Simulation summary

AuCuSn8 (#21) was studied in SevenNet-l3i5 (machine-learned potential), where its ΔHf equals -0.03 eV atom⁻¹.
TiTa2NbSi8 (#25) was studied in r2SCAN, where its ΔHf equals -0.35 eV atom⁻¹.
ordered In0.25Ga0.75S (#156) was studied in PET-MAD-S 1.6+D3(BJ) (machine-learned potential), where its ΔHf equals -0.80 eV atom⁻¹.
Within PBE, TaReB (Fmmm) is found to have a ΔHf of -0.38 eV atom⁻¹.
Within SevenNet-0 (machine-learned potential), MoRhCo2 (#156) is found to have a ΔHf of 0.06 eV atom⁻¹.
Within r²SCAN+rVV10, cubic K2SnBr6 (Fm-3m) (remark: doubtful: it includes the strain energy of another functional's geometry) is found to have a ΔHf of -1.53 eV atom⁻¹. Experimentally, K2SnBr6 (P21/c) has a formation enthalpy of -1214 kJ/mol (at 298 K, by solution calorimetry).
Within PET-OMAD-S (machine-learned potential), YGa2AlN4 (#119) is found to have a ΔHf of -0.72 eV atom⁻¹.
Within PBE+U, LiCoMnO3 (#2) is found to have a ΔHf of -1.67 eV atom⁻¹.